Crystal & Space group & System & Functional & Aqueous decomposition free energy ΔG_pbx at 1.23 V and pH 7 [eV atom⁻¹] & Mole fraction of constituent elements other than O and H leached or evolved as gas at 1.23 V, pH 7 [%] & Pilling–Bedworth ratio for the O-containing solids formed at pH 7 and 1.23 V \\
\hline
HfO2 & C2/m & pH: 7 & a Pourbaix diagram (r2SCAN, with tabulated energies of ions and oxides) & 0.11 & 100 & 0.0 \\
Cu2ZnO4 & Fd-3m & pH: 7 & a Pourbaix diagram (r2SCAN, with tabulated energies of ions and oxides) & 0.02 & 33 & 0.6 \\
Ba2NiTcO6 & Fm-3m, #225 & pH: 7 & a Pourbaix diagram (r2SCAN+U, with tabulated energies of ions and oxides) & 0.35 & 100 & 0.0 \\
La2NiCoO6 & R-3, #148 & pH: 7 & a Pourbaix diagram (r2SCAN+U, with tabulated energies of ions and oxides) & 0.14 & 75 & 0.3 \\
Ca2MgNi7B2 & R-3m & pH: 7 & a Pourbaix diagram (r2SCAN, with tabulated energies of ions and oxides) & 4.10 & 100 & 0.0 \\